TaNb₂VN₄ (Pmm2, orthorhombic), 3 GPa | PET-MAD-S 1.6 (machine-learned potential) (remark: without LO-TO splitting) | highest zone-center phonon frequency 753 cm⁻¹
Mg2AlBiO6 (R3) | DFT-HSE06 | onset of strong absorption (10 per μm) 3.445 eV | reflectance at 589 nm 14.20 % | refractive index at 589 nm 2.209 | extinction coefficient at 589 nm 0.000 | refractive index at 193 nm 1.716 | extinction coefficient at 193 nm 0.289
TaMoIr₂Co₄ (Amm2, orthorhombic) | DFT-PBEsol | bulk modulus 305 GPa
Hf₄Pt₃Pd (Pm, monoclinic) | rMS-RPBEl | calculated band gap 0.0 eV
baddeleyite-type TaNO, 20 GPa | DFT-r2SCAN | volume 10 Å³ per atom [experiment: TaNO (P21/c) at ambient pressure: volume 10.76 Å³/atom (diffraction)]
Zr₄TaC₄ (I4/m, tetragonal) | OFR2 | density of states within about 0.2 eV of the Fermi level 0.482 states/eV per atom
RbKTiCl6 (I-4), on the lattice of RbKZrCl6 | LAK (remark: doubtful) | mean electron effective mass 3.22 electron masses
ZrNi₂Al₅ (I4/mmm, tetragonal) | DFT-r2SCAN | formation energy -0.6 eV per atom
MoP₂ (molybdenum diphosphide) (Cmc2₁, orthorhombic), ε_[100] = +1.5%, uniaxial | PET-OMAD-S (machine-learned potential) | energy relative to the unstrained cell 1.998 meV/atom | uniaxial stress, positive in tension 2.981 GPa
FePt2Ni (P4/mmm), -0.75% biaxial strain in the (001) plane | PBEsol+DMFT | largest lasting moment of a d shell in the paramagnet 2.801 μB | largest instantaneous moment of a d shell 2.969 μB
Ca₂Ni₃CuSnSi (P3m1, trigonal), same cell size and shape as Ca₂Ni₃CuSiGe | SOGGA | density of states within about 0.2 eV of the Fermi level 0.534 states/eV per atom
211 MAX phase Nb₂AlC, ε_[11-20] = +2.4%, uniaxial | PBEsol+DMFT | largest lasting moment of a d shell in the paramagnet 0.000 μB | largest instantaneous moment of a d shell 1.696 μB | mass enhancement of the quasiparticles 1.082